Task: estimate the vdW-DF3-opt2 result for orthorhombic Tb4GaSbS9 in Aea2, No. 41 (remark: 4f levels left out).
Answer: theoretical band gap 2.10 eV
As measured, it has a band gap of 2.44 eV (orthorhombic).

Q: What does QSGW with the vertex give for cubic ZnSe (on the r2SCAN structure)?
A: The theoretical band gap is 3.00 eV.
Experimentally, it has a band gap of 2.8 eV (0 K).

Task: estimate the hybrid DFT (HSE06) result for demicheleite-(I) (BiSI) (on the r2SCAN+rVV10 structure).
Answer: theoretical band gap 2.47 eV
Experimentally, it has an optical gap of 1.64 eV (optical absorption).

Q: What does hybrid DFT (HSE06) give for In2BP3O12 in P63/m (on the r2SCAN structure)?
A: The theoretical band gap is 6.04 eV.

Task: estimate the PBE0 result for sulvanite-type Cu3NbSe4 (on the r2SCAN structure).
Answer: theoretical band gap 2.90 eV
Experimentally, it has a band gap of 2.14 eV (powder, optical absorption).

Task: estimate the r2SCAN+U result for fluorite TbO2 in Fm-3m, No. 225 (4f electrons in the valence).
Answer: theoretical band gap 0.57 eV
Measurements on it find an optical gap of 2.0 eV (for charge transfer from O 2p to Tb 4f, at an unstated temperature, by diffuse reflectance).

Q: What does hybrid DFT (HSE06) give for jeppeite (K2Ti6O13) in C2/m, No. 12 (on the r2SCAN structure)?
A: The theoretical band gap is 4.50 eV.
Experimentally, it has a band gap of 3.5 eV (powder).

Q: What does LC-ωPBE give for tetragonal CuFeSe2 in P-42m, No. 111 (on the r2SCAN structure)?
A: The theoretical band gap is 5.74 eV.

Q: What does DD-r2SCANH with spin-orbit coupling give for orthorhombic Ba3GeS5 in Pnma, No. 62 (on the r2SCAN+rVV10 structure)?
A: The theoretical band gap is 3.79 eV.
In experiments on it, the band gap is 3.0 eV (orthorhombic, single crystal).

Q: What does PBE0 give for β-Ga2Se3 in Cc, No. 9?
A: The theoretical band gap is 2.75 eV.
In experiments on it, the band gap is 1.98 eV (β, 300 K, indirect, optical absorption).

Q: What does r2SCAN0 give for Ca4GdO(BO3)3 in Cm?
A: The theoretical band gap is 7.27 eV.

Task: estimate the HSE06+D3 result for monoclinic NaNiO2.
Answer: theoretical band gap 2.46 eV

Task: estimate the BLYP result for orthorhombic CsErZnSe3 in Cmcm, No. 63 (remark: 4f levels left out).
Answer: theoretical band gap 2.07 eV
Measurements on CsErZnSe3 (Cmcm) find an optical gap of 2.56 eV (for the face normal to the 10.9 Å axis, at an unstated temperature, by optical absorption, on a single crystal).

Q: What does HISS give for RuIn3 in P42/mnm (on the r2SCAN structure)?
A: The theoretical band gap is 0.61 eV.

Task: estimate the hybrid DFT (HSE06) result for c-Si (on the r2SCAN structure).
Answer: theoretical band gap 1.16 eV
Experiment gives it a band gap of 1.1 eV (diamond structure, 0 K).

Q: What does BLYP give for natalyite (NaVSi2O6)?
A: The theoretical band gap is 0.34 eV.

Task: estimate the r2SCANh result for hexagonal Cs3As in P6_3cm, No. 185 (on the r2SCAN+rVV10 structure).
Answer: theoretical band gap 0.82 eV

Task: estimate the DFT (PBEsol) result for orthorhombic Th2Se5 in Pbcn, No. 60.
Answer: theoretical band gap 0.54 eV

Q: What does LAK give for antifluorite Rb2S in Fm-3m?
A: The theoretical band gap is 2.25 eV.

Task: estimate the AM05 result for monoclinic Ag3VO4.
Answer: theoretical band gap 0.96 eV

Task: estimate the vdW-DF2 result for BaLa2In2S7 in Pbam.
Answer: theoretical band gap 1.15 eV

Q: What does PBEsol with ACBN0's U's give for orthorhombic CsSnI3 in Pnma, No. 62 (on the r2SCAN+rVV10 structure) (remark: it relaxed far from the starting structure)?
A: The theoretical band gap is 1.23 eV.

Task: estimate the r2SCANh result for half-Heusler ZrNiSn in F-43m, No. 216.
Answer: theoretical band gap 0.89 eV
Experimentally, it has a band gap of 0.46 eV (activation of high-temperature resistivity).

Task: estimate the B3LYP result for monoclinic SrCrO4 in P2_1/c, No. 14.
Answer: theoretical band gap 4.64 eV
As measured, it has a band gap of 2.45 eV (monazite-type, optical absorption).